* B4N3P (Amm2): LDA+SOC (remark: doubtful) conduction-band effective mass 0.81 m_e
* tausonite (SrTiO₃), uniaxially strained by +2% along [001]: PET-OMAD-S (machine-learned potential) (remark: without LO-TO splitting) ω_max(Γ) 519 cm⁻¹ [expt.: unstrained SrTiO3 (cubic perovskite, Pm-3m): highest zone-centre phonon 546 cm⁻¹ (earlier experimental reports)]
* monoclinic YAl₃N₄ (#12): DFT-PBEsol conduction-band effective mass 0.42 m_e
* tetragonal BaAg₃Ga₄ (#123): PET-OMat-S (machine-learned potential) Voigt–Reuss–Hill shear modulus 14.37 GPa, aggregate Young's modulus Y (VRH) 39.34 GPa, c11 85.70 GPa, c12 26.95 GPa, c13 35.35 GPa, c33 83.60 GPa
* hexagonal MoSiC₂ (#186): PET-OMat-S (machine-learned potential) average volume per atom 11.6 Å³/atom
* rhombohedral NiRu (#166): WC average DOS within approximately ±0.2 eV of the Fermi level 1.415 states/eV per atom, average v_F 3.418 10⁵ m/s
* orthorhombic PbRuO₃Se (#38): DFT-PBEsol computed E_g 0.00 eV
* rhombohedral RuNiSi₄ (#166), at a pressure of 7.5 GPa: DFT-r2SCAN computed E_g 0.00 eV